crystal & space group & system & method & remark & result & lab value \\
\hline
Na$_2$SeI$_4$ & I4/mmm, no. 139 & - & GGA-PBEsol & - & energy of formation -0.82 eV per atom & - \\
V$_2$AlZn$_2$ & P1, no. 1 & - & GGA-PBEsol & doubtful: the cell and its end members may not have kept one structure & energy of mixing from V2Al3 and V2Zn3 in the C2/m structure 21.7 meV/atom & - \\
Zr$_8$LiPdAg$_2$ & I4/mmm, no. 139 & - & DFT-LDA & doubtful: it includes the strain energy of another functional's geometry & energy of mixing from Zr4PdAg and Zr4LiAg in the P4/mmm structure -12.73 meV/atom & - \\
Y2ZnAl3 & P3m1 & - & r2SCAN meta-GGA & - & volume 20.8 Å³ per atom & - \\
rock-salt SrSe & Fm-3m & - & OFR2 & - & volume 29.8 Å³ per atom & volume = 30.23 Å³/atom (diffraction) \\
Nb$_2$Pd & Fmmm, no. 69 & +1% (100) biaxial strain, out-of-plane dimension fixed & HSE06 hybrid DFT & - & lowest optical phonon at the zone centre (negative if imaginary) 75.19 cm⁻¹ & - \\
BaSrAuGa & R3m, no. 160 & - & GGA-PBEsol & - & density of states within about 0.2 eV of the Fermi level 0.787 states/eV per atom; mean Fermi velocity 2.730 10⁵ m/s; shear modulus (Hill average) 8.37 GPa; Young's modulus (Hill average) 21.76 GPa; elastic constant C11 53.47 GPa; elastic constant C12 17.93 GPa & - \\
LaAgCuIn$_3$ & P$\bar{6}$m2, no. 187 & - & GGA-PBEsol & - & density of states within about 0.2 eV of the Fermi level 0.345 states/eV per atom; shear modulus (Hill average) 36.09 GPa; Young's modulus (Hill average) 93.70 GPa; elastic constant C11 116.0 GPa; elastic constant C12 51.65 GPa; elastic constant C13 56.12 GPa & - \\
Zr$_2$RuIn & P4/mmm, no. 123 & - & mBEEF & - & density of states within about 0.2 eV of the Fermi level 0.758 states/eV per atom & - \\
NaAgHgGeSSe3 & P1 & - & TM & - & theoretical band gap 0.50 eV & - \\
HfZrCo2Zn & Imm2 & - & HSE12s & - & density of states within about 0.2 eV of the Fermi level 0.554 states/eV per atom; shear modulus (Hill average) 35.47 GPa; Young's modulus (Hill average) 98.82 GPa; Poisson's ratio (Hill average) 0.393; longitudinal speed of sound in a polycrystal 4.526 km/s; transverse speed of sound in a polycrystal 1.901 km/s & - \\
Nb8Cu3Ag & I4mm & - & r2SCAN meta-GGA & - & volume 16.5 Å³ per atom & - \\